Simulation summary

PBEsol predicts that Ga$_2$AlSb$_3$ (I$\bar{4}$m2, #119) (remark: without LO-TO splitting) has an ω$_{max}$(Γ) of 328 1/cm. SCAN gives VCu (Pm$\bar{3}$m, #221) (at the lattice parameters of VRu) a density of states within about 0.2 eV of the Fermi energy of 0.744 states/eV per atom and a mean Fermi velocity ⟨v$_F$⟩ of 1.967 10⁵ m/s. LDA predicts that Au$_3$PS$_4$ (I$\bar{4}$2m, #121) has a density of states within about 0.2 eV of the Fermi energy of 0.080 states/eV per atom. WC gives MnInSn (I4mm, #107) (remark: doubtful: it includes the strain energy of another functional's geometry) a ΔE$_f$ of 0.2 eV/atom. HSE06 gives tetragonal IrPtRu2Ni4Si4 (I4mm) (remark: doubtful: the cells may be in different spin or electronic states, so their differences needn't come from the stated change) a density of states within about 0.4 eV of the Fermi energy of 0.216 states/eV per atom and a max. Γ phonon freq. (computed cell) of 442.2 1/cm. r2SCAN predicts that ordered Ga$_{0.5}$Al$_{0.5}$BN$_2$ (R3m, #160) (+0.5% isotropic strain within the (0001) plane) has an a-axis length of 2.882 angstrom, a unit-cell parameter c of 28.26 angstrom, a crystal density of 4.274 g cm⁻³, a mean nearest-neighbor separation of 1.665 angstrom, a shortest Ga–neighbor distance in the first coordination shell of 1.864 angstrom and a d$_{max}$ from Ga to its first coordination shell of 1.933 angstrom. GAM predicts that sodium tetrahydrogallate (NaGaH$_4$) (F$\bar{4}$3m, #216) has a volume of 15 Å3/atom. As measured, NaGaH4 (Cmcm) has a volume of 13.32 Å³/atom (diffraction). HSE06 gives Au$_2$HgCl$_3$I (P1, #1) a calculated direct gap E$_g$,dir of 2.458 eV.